1. Sr4MgIn3 in R-3m: DFT (PBEsol) mean density of states in a window of roughly ±0.4 eV centred on EF 0.627 states/eV per atom, shear modulus (VRH average) 18.60 GPa, isotropic Young's modulus in the Voigt–Reuss–Hill (VRH) scheme 45.97 GPa, stiffness matrix element C11 62.40 GPa, stiffness matrix element C12 16.11 GPa, stiffness matrix element C13 8.40 GPa
2. AlNi3La2Ge4 in P-4m2: HISS mean density of states in a window of roughly ±0.4 eV centred on EF 0.280 states/eV per atom
3. AuCu2Sn in Amm2, Li substituting for Cu (site 2 of 3), 12.5% Li: DFT (PBEsol) mean density of states in a window of roughly ±0.4 eV centred on EF 0.284 states/eV per atom
4. V5B2Ge in Fmmm, Zn substituting for Ge, 1 in 4: HSE06 hybrid DFT mean density of states in a window of roughly ±0.4 eV centred on EF 0.357 states/eV per atom
5. CuRh3 in P-6m2, neutral missing Rh atom (V(Rh)) (next to 12 Rh), supercell size: 36 atoms: HISS (remark: doubtful: the average over energy may be far from the value at the Fermi level itself, and can even change the other way) mean density of states in a window of roughly ±0.4 eV centred on EF 0.866 states/eV per atom
6. L21 AlFeCo2, Ag substituting for Fe (Ag(Fe)), 1 of 8 replaced: LDA+SOC mean density of states in a window of roughly ±0.4 eV centred on EF 0.718 states/eV per atom, net spin magnetic moment per cell 33.9 μB, largest local spin magnetic moment μ_spin 2.665 μB, maximum absolute site-resolved orbital moment m_orb 0.054 μB
7. Co3Mn5 in Cmmm: r2SCAN meta-GGA mean density of states in a window of roughly ±0.4 eV centred on EF 1.023 states/eV per atom, spin polarisation near the Fermi level -20.08 %, largest local spin magnetic moment μ_spin 3.255 μB
8. Sr2CuFeO3S in P4/nmm: r2SCAN meta-GGA mean density of states in a window of roughly ±0.4 eV centred on EF 0.118 states/eV per atom, spin polarisation near the Fermi level -46.06 %, largest local spin magnetic moment μ_spin 3.787 μB; vs experimental value: ordered moment 3.42 μB (for Fe, 1.5 K, neutron powder diffraction)
9. PdRh2Sb in I4/mmm, neutral missing Sb atom (V(Sb)), supercell size: 32 atoms: r2SCAN meta-GGA mean density of states in a window of roughly ±0.4 eV centred on EF 1.056 states/eV per atom
10. face-centered cubic Au, substitutional Ge (Ge(Au)), 1 of 27 replaced: HSE06 hybrid DFT (remark: doubtful) mean density of states in a window of roughly ±0.4 eV centred on EF 0.219 states/eV per atom
11. La2CuO4 in Cmce, K substituting for La, 1 in 8: HISS mean density of states in a window of roughly ±0.4 eV centred on EF 0.083 states/eV per atom
12. Zr4IrPt in P4/mcc: SG4 mean density of states in a window of roughly ±0.4 eV centred on EF 1.201 states/eV per atom
13. Ba2GeTe5 in Cm: vdW-DF mean density of states in a window of roughly ±0.4 eV centred on EF 0.141 states/eV per atom
14. Bi4Ba3Li4 in C2/m: HSE03 mean density of states in a window of roughly ±0.4 eV centred on EF 0.135 states/eV per atom
15. ZrNi8Zn3 in P3m1, neutral Zr-on-Ni antisite (site 2 of 4), 36-atom cell: HSE12s mean density of states in a window of roughly ±0.4 eV centred on EF 0.499 states/eV per atom
16. E-phase NiTiSi: DFT (PBEsol) mean density of states in a window of roughly ±0.4 eV centred on EF 0.533 states/eV per atom
17. CrMo7N8 in P3m1, W substituting for Mo (W(Mo)) (site 3 of 3), 1 of 14 replaced: DFT-LDA mean density of states in a window of roughly ±0.4 eV centred on EF 0.428 states/eV per atom
18. PtAs in P-3m1, Cu substituting for Pt (Cu(Pt)), 1 of 18 replaced: r2SCAN meta-GGA mean density of states in a window of roughly ±0.4 eV centred on EF 0.374 states/eV per atom
19. NbAlCN in P3m1, Cl substituting for C (Cl(C)), 1 of 9 replaced: r2SCAN meta-GGA mean density of states in a window of roughly ±0.4 eV centred on EF 0.318 states/eV per atom
20. VTa4N5 in P-6m2, neutral missing vanadium atom (Va(V)), supercell size: 40 atoms: r2SCAN+D3(BJ) mean density of states in a window of roughly ±0.4 eV centred on EF 0.234 states/eV per atom, spin polarisation near the Fermi level 34.45 %, net spin magnetic moment per cell 1.708 μB, largest local spin magnetic moment μ_spin 0.598 μB
21. AlFeSi in I4mm, neutral missing Al atom (V(Al)), supercell size: 27 atoms: DFT (PBEsol) mean density of states in a window of roughly ±0.4 eV centred on EF 0.239 states/eV per atom, spin polarisation near the Fermi level 47.03 %, net spin magnetic moment per cell 6 μB, largest local spin magnetic moment μ_spin 0.866 μB
22. Pt6RhRu in P4/mmm, neutral missing Rh atom (V(Rh)), supercell size: 32 atoms: DFT (PBEsol) mean density of states in a window of roughly ±0.4 eV centred on EF 1.476 states/eV per atom
23. Hf3Zr3TaN8 in R-3m, neutral Ta-on-Zr antisite, 30-atom cell: HSE12s mean density of states in a window of roughly ±0.4 eV centred on EF 0.256 states/eV per atom
24. Ca4HfNb3N8 in R-3m, neutral C interstitial, 32-atom cell: r2SCAN meta-GGA mean density of states in a window of roughly ±0.4 eV centred on EF 0.219 states/eV per atom
25. BiAu3Sr2 in Fmmm, neutral missing Au atom (V(Au)) (site 1 of 2), supercell size: 36 atoms: DFT (PBEsol) mean density of states in a window of roughly ±0.4 eV centred on EF 0.317 states/eV per atom
26. InSb-IV in Cmcm, Zr substituting for In (Zr(In)) (site 2 of 2), 1 of 12 replaced: DFT (PBEsol) mean density of states in a window of roughly ±0.4 eV centred on EF 0.423 states/eV per atom
27. Zr2Nb2CN in P4mm, Hf substituting for Zr (next to 1 N), 25% Hf: r2SCAN meta-GGA mean density of states in a window of roughly ±0.4 eV centred on EF 0.606 states/eV per atom
28. CuSrO2 in Cmcm: r2SCAN+D3(BJ) mean density of states in a window of roughly ±0.4 eV centred on EF 0.173 states/eV per atom
29. AgPt5Si in P4/mmm, Al substituting for Si (Al(Si)), 1 of 4 replaced: HSE06 hybrid DFT mean density of states in a window of roughly ±0.4 eV centred on EF 0.543 states/eV per atom
30. Ge3Sb2Se3Te3 in P1, neutral O interstitial defect (O(i)), supercell size: 33 atoms: optB86b-vdW mean density of states in a window of roughly ±0.4 eV centred on EF 0.293 states/eV per atom
31. InPtV6 in Pm-3: SCAN+rVV10 mean density of states in a window of roughly ±0.4 eV centred on EF 1.109 states/eV per atom
32. La2Cu2O5 in Pbam, B substituting for Cu, 1 in 8: optB88-vdW mean density of states in a window of roughly ±0.4 eV centred on EF 0.172 states/eV per atom